Formula & Space group & System & Method & Cell volume per atom [Å3/atom] & experiment \\
\hline
trigonal In$_{3}$NP$_{2}$ & P3m1, no. 156 & - & GGA-PBE & 22.7 & - \\
GeSiO4 & P21/c & -1.2% biaxial strain in the (010) plane & GGA-PBE & 8.8 & - \\
HfWSn2O8 & Pmmm & - & GGA-PBEsol & 12.3 & - \\
Mg3S2Se & P3m1 & - & PET-OMat-S (machine-learned potential) & 24.3 & - \\
cubic Bi2TiAlO6 & Fm-3m, #225 & pressurized to 3 GPa & r2SCAN meta-GGA & 11.3 & - \\
CsRbSbTlCl6 & F-43m & - & rev-vdW-DF2 & 36.1 & - \\
rhombohedral NiAu & R-3m, no. 166 & - & EAM (force field) & 14.3 & - \\
Hg2AsF & P-6m2 & +0.75% biaxial strain in the (0001) plane & PET-OMat-S (machine-learned potential) & 25.0 & - \\
trigonal LiMo$_{3}$S$_{6}$ & P-3m1, no. 164 & at 3 GPa & GFN1-xTB (tight binding) & 15.5 & - \\
zinc-blende GaAs & F-43m & -1.5% biaxial strain in the (001) plane & r2SCAN meta-GGA & 22.4 & unstrained GaAs (F-43m): volume 22.59 Å³/atom (diffraction) \\
Cs2LiSbI6 & Fm-3m & - & DFT-LDA & 38.0 & - \\
tetragonal In$_{2}$GaBAs$_{4}$ & I-4, no. 82 & - & GGA-PBEsol & 22.4 & - \\
α-MoB2 & P6/mmm & - & BLYP & 9.2 & volume 8.14 Å³/atom (diffraction) \\
hexagonal BaScIr$_{6}$Si$_{4}$ & P6/mmm, no. 191 & at 6 GPa & PET-OMat-S (machine-learned potential) & 16.4 & - \\
orthorhombic Ge$_{2}$SSe & Pmc2$_{1}$, no. 26 & +1.5% (001) biaxial strain & rev-vdW-DF2 & 22.7 & - \\
tetragonal HfSnO$_{4}$ & P-4m2, no. 115 & - & BLYP & 12.3 & - \\